Simulation summary

## hcp La
MACE-MPA-0 (machine-learned potential) results
lowest zone-centre optic mode frequency (negative when imaginary): 28.62 cm⁻¹

## Ni6PtFe [P4/mmm, No. 123]
WC results
net magnetization: 0.87 μB/atom

## GaS [R-3m, No. 166], biaxially strained by -1.2% in the (0001) plane
PBE+D3(BJ) results
theoretical E_g (direct): 1.728 eV
experiment: GaS (3-layer polytype, R-3m): band gap 2.55 eV (film, room-temperature photoluminescence)

## In3Ag3Al2 [P-6m2, No. 187], at the lattice parameters of Mg2Ag3In3
BLYP results
DOS within ~0.2 eV of E_F: 0.411 states/eV per atom

## Cd3Na2Te4 [P-43m, No. 215], under 0.5 GPa
HSE06@PBE results
theoretical band gap: 1.71 eV

## Pt2SmEuGe2 [Pmmn, No. 59]
PBE+U results
volume per atom: 21.3 Å^3/atom

## Sn4Cu3Au [P-3m1, No. 164], sheared by +1.2% between the [11-20] and [1-100] axes
DFT-PBE results
DOS within ~0.2 eV of E_F: 0.351 states/eV per atom
strain energy E_s: 0.180 meV/atom
shear stress τ: 0.251 GPa

## W2Ta [Fmmm, No. 69], biaxially strained by +1.2% in the (001) plane
MACE-MPA-0 (machine-learned potential) results
lowest zone-centre optic mode frequency (negative when imaginary): 114.5 cm⁻¹